Calculated properties

1. Cd$_{6}$SeS$_{2}$Te$_{3}$ (P31m): PET-OMat-S (machine-learned potential) (remark: without LO-TO splitting) highest zone-center phonon 245 cm⁻¹
2. arsenic triiodide (AsI$_{3}$), atomically thin sheet: PET-MAD-S 1.6 (machine-learned potential) (remark: without LO-TO splitting) highest zone-center phonon 199 cm⁻¹
3. ScLuO$_{2}$Br$_{2}$ (P4mm): SevenNet-l3i5+D3(BJ) (machine-learned potential) (remark: without LO-TO splitting) highest zone-center phonon 569 cm⁻¹
4. AlCuSiSe$_{4}$ (I-4): GGA-PBE (remark: without LO-TO splitting) highest zone-center phonon 398 cm⁻¹
5. CdCu2O4W (#107): SevenNet-0 (machine-learned potential) (remark: without LO-TO splitting) highest zone-center phonon 613 cm⁻¹
6. yttrium gallium nitride YGa$_{5}$N$_{6}$ (C2/m): PET-OMat-S (machine-learned potential) (remark: without LO-TO splitting) highest zone-center phonon 648 cm⁻¹
7. NaSbO2 (P4mm): GGA-PBEsol (remark: without LO-TO splitting) highest zone-center phonon 425 cm⁻¹
8. strontium hafnium lead oxide Sr$_{3}$Hf$_{2}$PbO$_{9}$ (P-3m1): SevenNet-0 (machine-learned potential) (remark: without LO-TO splitting) highest zone-center phonon 812 cm⁻¹
9. Hf2PbSiO8 (I-4m2): GGA-PBEsol (remark: without LO-TO splitting) highest zone-center phonon 924 cm⁻¹
10. zinc silicon nitride (ZnSiN$_{2}$) (P-6m2): LDA (remark: without LO-TO splitting) highest zone-center phonon 722 cm⁻¹
11. rock-salt PbSe (Fm-3m): rev-vdW-DF2 (remark: without LO-TO splitting) highest zone-center phonon 41 cm⁻¹; vs expt.: zone-centre TO phonon = 44 cm⁻¹ (300 K)
12. chalcopyrite silver aluminum selenide (I-42d), (110) biaxial strain, ε = +1.5%: PET-MAD-S 1.6 (machine-learned potential) (remark: without LO-TO splitting) highest zone-center phonon 347 cm⁻¹
13. tungsten molybdenum sulfide WMo$_{3}$S$_{8}$ (P-6m2), (0001) biaxial strain, ε = -1.6%: GFN1-xTB (tight binding) (remark: doubtful: it relaxed to a cell whose proportions differ from the given one's by over 8%; without LO-TO splitting) highest zone-center phonon 455 cm⁻¹
14. bismuth oxyselenide (Bi$_{2}$O$_{2}$Se) (I4/mmm), uniaxially strained by -0.8% along [001]: GGA-PBEsol (remark: without LO-TO splitting) highest zone-center phonon 433 cm⁻¹
15. mercury zinc selenide HgZnSe$_{2}$ (P6$_{3}$mc): LDA (remark: without LO-TO splitting) highest zone-center phonon 236 cm⁻¹
16. cadmium telluride (CdTe), uniaxially strained by +1% along [111]: GGA-PBEsol (remark: without LO-TO splitting) highest zone-center phonon 141 cm⁻¹; vs expt.: unstrained CdTe (F-43m): highest zone-centre phonon = 141 cm⁻¹ (Raman scattering)
17. wurtzite BeTe (P63mc): GGA-PBEsol (remark: without LO-TO splitting) highest zone-center phonon 510 cm⁻¹; vs expt.: BeTe (F-43m): highest zone-centre phonon = 461 cm⁻¹ (film, Raman scattering)
18. 2H delafossite copper gallium oxide: GGA-PBE (remark: without LO-TO splitting) highest zone-center phonon 723 cm⁻¹; vs expt.: CuGaO2 (rhombohedral delafossite, R-3m): highest zone-centre phonon = 729 cm⁻¹ (Raman spectroscopy)
19. gallium aluminum arsenide GaAl$_{2}$As$_{3}$ (I-4m2), uniaxially strained by -1% along [001]: PET-MAD-S 1.6 (machine-learned potential) (remark: without LO-TO splitting) highest zone-center phonon 387 cm⁻¹
20. yttrium niobate (YNbO$_{4}$) (P-4m2): r²SCAN (remark: without LO-TO splitting) highest zone-center phonon 658 cm⁻¹; vs expt.: YNbO4 (M fergusonite (monoclinic), C2/c): highest zone-centre phonon = 815 cm⁻¹ (powder, Raman-active modes only, Raman spectroscopy)
21. wurtzite GaN (P63mc), -1% uniaxial strain along [1-100]: PET-OMat-S (machine-learned potential) (remark: without LO-TO splitting) highest zone-center phonon 670 cm⁻¹; vs expt.: unstrained GaN (P63mc): highest zone-centre phonon = 692 cm⁻¹ (300 K, inelastic x-ray scattering)
22. SiGe$_{7}$ (P-43m), +2% equibiaxial strain in (110), other strain components zero: GGA-PBEsol (remark: without LO-TO splitting) highest zone-center phonon 362 cm⁻¹
23. rock-salt sodium bromide (Fm-3m): PET-OMat-S (machine-learned potential) (remark: without LO-TO splitting) highest zone-center phonon 122 cm⁻¹; vs expt.: NaBr (Fm-3m): highest zone-centre phonon = 135 cm⁻¹ (film, far-infrared transmission)
24. intermetallic WMo$_{2}$ (P-3m1), +1% equibiaxial strain in (0001), other strain components zero: GGA-PBEsol (remark: without LO-TO splitting) highest zone-center phonon 230 cm⁻¹
25. indium copper bromide InCuBr$_{3}$ (P2$_{1}$/c): PET-OMat-S (machine-learned potential) (remark: without LO-TO splitting) highest zone-center phonon 214 cm⁻¹
26. HfVW (Imma): SevenNet-0 (machine-learned potential) (remark: without LO-TO splitting) highest zone-center phonon 150 cm⁻¹
27. TaMoC2 (P4/mmm): MACE-MPA-0 (machine-learned potential) (remark: without LO-TO splitting) highest zone-center phonon 425 cm⁻¹
28. yttrium silver titanium oxide YAgTi$_{2}$O$_{6}$ (Pmn2$_{1}$): SevenNet-0 (machine-learned potential) (remark: without LO-TO splitting) highest zone-center phonon 738 cm⁻¹
29. Ba3In2O5Cl2 (I4/mmm): PET-OMAD-S (machine-learned potential) (remark: without LO-TO splitting) highest zone-center phonon 687 cm⁻¹
30. PbGeC$_{2}$ (P-4m2), lattice fixed to that of PbSiC$_{2}$: GGA-PBEsol (remark: without LO-TO splitting) highest zone-center phonon 708 cm⁻¹
31. niobium rhenium sulfide NbReS$_{4}$, atomically thin sheet, biaxial strain ε$_{∥}$ = +4.8%: SevenNet-0 (machine-learned potential) (remark: without LO-TO splitting) highest zone-center phonon 368 cm⁻¹
32. La2RuNiO6 (P4/mmm): MACE-MPA-0 (machine-learned potential) (remark: without LO-TO splitting) highest zone-center phonon 653 cm⁻¹